PBEsol run on BaSrZr₂O₆ in I4̄2m, #121 finished: unit-cell edge length a = 5.815 angstrom, c = 8.377 angstrom, crystallographic density Dx = 5.902 g cm⁻³, average nearest-neighbour interatomic distance = 2.211 angstrom, min. internuclear distance = 2.093 angstrom
PBE run on Sr₂PbTiO₆ in P4mm, #99, substitutional vanadium on the Ti site, 1 in every 4 substituted finished: unit-cell edge length a = 3.928 angstrom, c = 9.808 angstrom, average distance from the dopant atom to the nearest neighboring atom = 1.668 angstrom, volume change per atom = 0.091 %
PBEsol run on WRuO4 in Cmmm finished: unit-cell edge length a = 6.754 angstrom, b-axis lattice constant = 6.829 angstrom, c = 2.782 angstrom, crystallographic density Dx = 9.031 g cm⁻³, average nearest-neighbour interatomic distance = 1.956 angstrom, min. internuclear distance = 1.923 angstrom
PBE run on HfZrTi2Si4 in Pm, In substituting for Si (site 3 of 4), 12.5% In finished: unit-cell edge length a = 5.230 angstrom, b-axis lattice constant = 3.789 angstrom, c = 6.820 angstrom, mean dopant–neighbour distance over the 9 closest atoms = 2.805 angstrom, volume change per atom = 4.285 %
LDA run on NiCo₂Ge₂ in P3m1, #156 finished: unit-cell edge length a = 3.829 angstrom, c = 4.791 angstrom, crystallographic density Dx = 8.784 g cm⁻³, average nearest-neighbour interatomic distance = 2.306 angstrom, min. internuclear distance = 2.217 angstrom
PBEsol run on ScInAl₂O₆ in R3, #146, substitutional Ti on the Sc site (Ti_Sc), 1 in every 4 substituted finished: unit-cell edge length a = 5.121 angstrom, c = 13.54 angstrom, mean dopant–neighbour distance over the 6 closest atoms = 2.058 angstrom, volume change per atom = -0.612 %
PBE run on LiPd₂Sn in Fm3̄m, #225 finished: unit-cell edge length a = 6.352 angstrom, crystallographic density Dx = 8.774 g cm⁻³, average nearest-neighbour interatomic distance = 2.750 angstrom, min. internuclear distance = 2.750 angstrom; vs experimental value: a = 6.264 Å (Heusler L21, 300 K, powder XRD)
PBE+D3(BJ) run on Sn₂S₃Se in P3m1, #156 finished: unit-cell edge length a = 3.708 angstrom, c = 23.50 angstrom
PBEsol run on Pb₅S₃SeTe in R3m, #160, substitutional Al on the Pb site (Al_Pb) (site 1 of 5), 1 in every 20 substituted finished: unit-cell edge length a = 4.269 angstrom, c = 51.78 angstrom, mean dopant–neighbour distance over the 6 closest atoms = 2.503 angstrom, volume change per atom = -1.423 %
PBE run on BaAg₂S₂ in P3̄m1, #164 finished: unit-cell edge length a = 4.414 angstrom, c = 7.263 angstrom, crystallographic density Dx = 5.652 g cm⁻³, average nearest-neighbour interatomic distance = 2.779 angstrom, min. internuclear distance = 2.685 angstrom; vs experimental value: a = 4.386, c = 7.194 Å (X-ray diffraction)
r2SCAN+D3(BJ) run on HfTaSe₄ in P3̄m1, #164 finished: unit-cell edge length a = 3.620 angstrom, c = 12.43 angstrom
PBEsol run on SrCd in Pm-3m, In substituting for Cd, 25% In finished: unit-cell edge length a = 3.984 angstrom, mean dopant–neighbour distance over the 8 closest atoms = 3.450 angstrom, volume change per atom = 0.440 %
PBEsol run on L12 PdAu₃ in Pm3̄m, #221 finished: unit-cell edge length a = 4.027 angstrom
PBE run on In₅AlSb₆ in Cm, #8, substitutional Cd on the In site (Cd_In) (site 1 of 5), Cd doping level: 20% finished: unit-cell edge length a = 20.46 angstrom, b-axis lattice constant = 4.593 angstrom, c = 9.204 angstrom, mean dopant–neighbour distance over the 4 closest atoms = 2.838 angstrom, volume change per atom = -0.872 %
PBEsol run on Al₅PAs₄ in I4̄m2, #119 finished: unit-cell edge length a = 3.986 angstrom, c = 28.20 angstrom
PBEsol run on BaSrCr2O6 in Fm-3m, W substituting for Cr, 1 in 8 finished: unit-cell edge length a = 7.744 angstrom, mean dopant–neighbour distance over the 6 closest atoms = 1.921 angstrom, volume change per atom = 2.498 %
PBE run on Ge₃Si₇ in R3m, #160, substitutional Al on the Ge site (Al_Ge) (site 2 of 3), 1 in every 9 substituted finished: unit-cell edge length a = 3.931 angstrom, c = 48.28 angstrom, mean dopant–neighbour distance over the 4 closest atoms = 2.444 angstrom, volume change per atom = 0.449 %
PBEsol run on TiCuAl₃ in P3m1, #156 finished: unit-cell edge length a = 4.166 angstrom, c = 5.406 angstrom
PBE run on Al₃B₂P₂As₃ in R3m, #160, substitutional O on the P site (O_P) (next to 1 B), 1 in every 6 substituted finished: unit-cell edge length a = 3.672 angstrom, c = 46.01 angstrom, average distance from the dopant atom to the nearest neighboring atom = 1.638 angstrom, volume change per atom = -4.067 %
r2SCAN run on HfZrGe₂O₈ in I4̄, #82 finished: unit-cell edge length a = 4.863 angstrom, c = 10.53 angstrom
PBEsol run on PtNi3GeSi3 in Pm, Pd substituting for Ni (next to 2 Ge, 4 Ni and 4 Si), 16.7% Pd finished: unit-cell edge length a = 5.323 angstrom, b-axis lattice constant = 3.455 angstrom, c = 5.793 angstrom, mean dopant–neighbour distance over the 10 closest atoms = 2.580 angstrom, volume change per atom = 2.887 %
r2SCAN run on Cd₅ZnSeTe₅ in P3m1, #156 finished: unit-cell edge length a = 4.527 angstrom, c = 22.34 angstrom
r2SCAN run on galena (lead monosulfide) in Fm3̄m, #225, substitutional As on the S site (As_S), 1 in every 16 substituted finished: unit-cell edge length a = 5.970 angstrom, mean dopant–neighbour distance over the 6 closest atoms = 2.973 angstrom, volume change per atom = -0.238 %
PBEsol run on rock-salt scandium(III) nitride, substitutional O on the N site (O_N), 1 in every 16 substituted finished: unit-cell edge length a = 4.460 angstrom, mean dopant–neighbour distance over the 6 closest atoms = 2.264 angstrom, volume change per atom = -0.364 %
PBEsol run on Al₂PAs in P3m1, #156 finished: unit-cell edge length a = 3.945 angstrom, c = 19.33 angstrom
PBEsol run on CdHgSeTe in P3m1, Cl substituting for Se, 25% Cl finished: unit-cell edge length a = 4.518 angstrom, c = 7.308 angstrom, mean dopant–neighbour distance over the 4 closest atoms = 2.914 angstrom, volume change per atom = 2.677 %
PBEsol run on PrCuAl₃ in I4mm, #107 finished: unit-cell edge length a = 4.205 angstrom, c = 10.48 angstrom, crystallographic density Dx = 5.114 g cm⁻³, average nearest-neighbour interatomic distance = 2.534 angstrom, min. internuclear distance = 2.350 angstrom
PBE run on Pb₄S₂SeTe in R3m, #160 finished: unit-cell edge length a = 4.381 angstrom, c = 42.97 angstrom, crystallographic density Dx = 7.668 g cm⁻³, average nearest-neighbour interatomic distance = 3.070 angstrom, min. internuclear distance = 3.024 angstrom
PBEsol run on TaMoS₄, 2D form finished: unit-cell edge length a = 3.234 angstrom, b-axis lattice constant = 5.609 angstrom, distance between the outermost atomic planes = 3.115 angstrom
PBEsol run on Ti4C3N in Pm-3m finished: unit-cell edge length a = 4.271 angstrom
PBE run on SrPtAs in P6₃/mmc, #194 finished: unit-cell edge length a = 4.292 angstrom, c = 9.101 angstrom; vs experimental value: a = 4.245, c = 8.951 Å (single crystal, 298 K, single-crystal X-ray diffraction)
PBE+D3(BJ) run on InGa₃Se₂S₂ in P3m1, #156, substitutional Ge on the Ga site (Ge_Ga) (next to 1 In and 3 Se), Ge doping level: 8.33% finished: unit-cell edge length a = 3.766 angstrom, c = 15.90 angstrom, mean dopant–neighbour distance over the 4 closest atoms = 2.588 angstrom, volume change per atom = 0.563 %